Computed values

According to PBE+D3(BJ), InSb<sub>2</sub>Se<sub>4</sub>Br (C2/m, no. 12) has an a of 20.67 Å, a unit-cell edge length b of 4.011 Å, a cell parameter along the c axis of 11.84 Å, a crystal density of 5.803 g/cm³, an average nearest-neighbor distance ⟨d<sub>NN</sub>⟩ of 2.688 Å and a β (conventional cell) of 118.5 deg. In the lab, it shows a = 20.772, b = 4.002, c = 11.939 Å (293 K, X-ray diffraction, on the paper's own axes).